Simulation summary

Crystal  Symmetry  System  lab value  Theory  Remark  Result
Zr$_{3}$GeO$_{8}$  Pmmm, no. 47  -  -  r2SCAN+rVV10  -  computed VBM–CBM gap 1.92 eV
ZnMgSe$_{2}$  P3m1, no. 156  (0001) in-plane biaxial strain of -0.8%  -  DFT (PBEsol)  -  E$_{strained}$ − E$_{unstrained}$ 1.209 meV atom⁻¹
SnSiO$_{4}$  Cmmm, no. 65  (001) in-plane biaxial strain of -0.5%  -  DFT (LDA)  -  E$_{strained}$ − E$_{unstrained}$ 0.683 meV atom⁻¹; mean biaxial stress (tension positive) -2.285 GPa
AlGa$_{3}$O$_{6}$  Cm, no. 8  (001) in-plane biaxial strain of -3%  -  DFT (PBEsol)  -  E$_{strained}$ − E$_{unstrained}$ 19.11 meV atom⁻¹; mean biaxial stress (tension positive) -8.949 GPa
gallium(II) telluride (GaTe)  -  nanosheet  -  DFT (r2SCAN)  -  conduction band minimum below the vacuum level 3.71 eV
PtCuIrRu  P4mm, no. 99  -  -  SevenNet-l3i5 (machine-learned potential)  -  volume 14.2 Å3/atom
In3Li5O4  C2/m  -  -  SevenNet-0 (machine-learned potential)  -  formation energy from the elements -1.21 eV/atom
TlKCl$_{2}$  P$\bar{3}$m1, no. 164  in the unit cell of KTlBr$_{2}$  -  RPBE  -  bulk modulus K 8 GPa
Cu2InGaS4  I-4  -  -  PET-MAD-S 1.6 (machine-learned potential)  -  formation energy from the elements -0.70 eV/atom
C15 PbAu$_{2}$  -  (001) in-plane biaxial strain of -0.8%  -  EAM (force field)  -  wavenumber of the lowest-lying optical phonon at the Brillouin zone centre (negative if imaginary) 45.15 cm^-1
Ni$_{3}$Cr  R$\bar{3}$m, no. 166  -  -  DFT (PBE)  -  magnetic moment 0.28 μ_B/atom
cadmium antimonide (CdSb)  Pbca, no. 61  -  volume 28.46 Å³/atom (diffraction)  PET-OMAD-S (machine-learned potential)  -  volume 28.3 Å3/atom
RuAlLa$_{2}$O$_{6}$  R$\bar{3}$, no. 148  -  -  SevenNet-0 (machine-learned potential)  without LO-TO splitting  top zone-centre optical mode 667 cm^-1
WTaZrN$_{3}$  P3m1, no. 156  -  -  DFT (PBEsol)  -  DOS within ~0.2 eV of E$_{F}$ 0.434 states/eV per atom
AlGaN$_{2}$  P3m1, no. 156  (0001) in-plane biaxial strain of +2.4%  Al0.5Ga0.5N (alloy, P63mc): electronic permittivity 4.4 (film, in the basal plane, infrared ellipsometry)  DFT (PBEsol)  -  wavenumber of the lowest-lying optical phonon at the Brillouin zone centre (negative if imaginary) 121.4 cm^-1; direction-averaged optical dielectric constant 5.260; isotropically averaged refractive index n(λ → ∞) 2.293; optical birefringence (extraordinary minus ordinary) 0.013
Sn$_{2}$S$_{2}$SeTe  -  nanosheet  -  DFT (LDA)  doubtful: the cells may differ in a second way, such as a distortion that only some of them made, so their differences needn't come from the stated change  formation energy from the elements -0.27 eV/atom
Ru$_{4}$GeSi$_{3}$  R3, no. 146  (0001) in-plane biaxial strain of -2%  -  PET-OMAD-S (machine-learned potential)  without LO-TO splitting  top zone-centre optical mode 445 cm^-1
SnZrBa$_{2}$O$_{6}$  P4/mmm, no. 123  (001) in-plane biaxial strain of +0.5%  -  PET-OMat-S+D3(BJ) (machine-learned potential)  -  volume 14.8 Å3/atom
zinc-blende indium(III) phosphide  F$\bar{4}$3m, no. 216  uniaxial strain ∥ [110]: -0.75%  unstrained InP (F-43m): volume 25.03 Å³/atom (diffraction)  GFN1-xTB (tight binding)  -  volume 26.6 Å3/atom
Ru$_{2}$Co$_{3}$Si$_{10}$  I4/mmm, no. 139  -  -  DFT (PBEsol)  -  volume 13.4 Å3/atom
AlNi$_{3}$C  Pm$\bar{3}$m, no. 221  -  -  DFT (r2SCAN)  -  crystal density 6.825 g/cm³; mean NN distance 2.025 angstrom; cell parameter a 3.740 angstrom; average Ni-site bond length (2 nearest neighbors) 1.870 angstrom
NaAgClBr  R3m  -  -  rSCAN  -  electron effective mass m* 0.32 m_0
MnCrSe$_{2}$  P$\bar{3}$m1, no. 164  -  -  DFT (PBE)  not the ground state  cell parameter a 3.801 angstrom; c 5.902 angstrom; crystal density 5.955 g/cm³; mean NN distance 2.630 angstrom; d$_{min}$(Cr–first shell) 2.615 angstrom; distance from chromium to the furthest atom in its first coordination sphere 2.951 angstrom
orthorhombic lanthanum titanium trioxide  -  (001) in-plane biaxial strain of +1.5%  unstrained LaTiO3 (Pnma): volume 12.52 Å³/atom (diffraction)  DFT (PBEsol)  -  volume 12.2 Å3/atom
GaInO$_{3}$  Cm, no. 8  -  -  mBJ  -  electron effective mass m* 0.33 m_0
BiVTe4  Pmn21  on the lattice of BiTaTe4  -  DFT (LDA)  -  computed VBM–CBM gap 0.00 eV
NbTaC$_{2}$  R$\bar{3}$m, no. 166  (0001) in-plane biaxial strain of +3%  -  r2SCAN+D3(BJ)  -  DOS within ~0.2 eV of E$_{F}$ 0.341 states/eV per atom; average Fermi velocity 7.510 10⁵ m/s; E$_{strained}$ − E$_{unstrained}$ 38.26 meV atom⁻¹; mean biaxial stress (tension positive) 17.65 GPa
Ru$_{2}$GeSi  P2$_{1}$, no. 4  -3% equibiaxial strain in (001), other strain components zero  unstrained RuSi0.5Ge0.5 (alloy, P213): band gap 0.2 eV (electrical transport)  hybrid DFT (HSE06)  doubtful: the step to a band edge, which was taken from another method's bands, may not hold here  computed VBM–CBM gap 0.49 eV
Zn$_{3}$Ni$_{4}$Si$_{3}$  Pm, no. 6  -  -  DFT (PBEsol)  -  formation energy from the elements -0.42 eV/atom
cadmium(II) sulfide (CdS)  P6$_{3}$mc, no. 186  -  CdS (wurtzite, zincblende): static permittivity 8.9 (300 K)  DFT (PBEsol)  doubtful  static dielectric constant κ 9.7
manganese aluminum oxide spinel  -  -  -  mBJ  -  magnetic moment 0.00 μ_B/atom
lead titanium oxide (PbTiO$_{3}$)  Amm2, no. 38  -  -  DFT (PBE)  -  computed E$_{g}$ (direct) 2.650 eV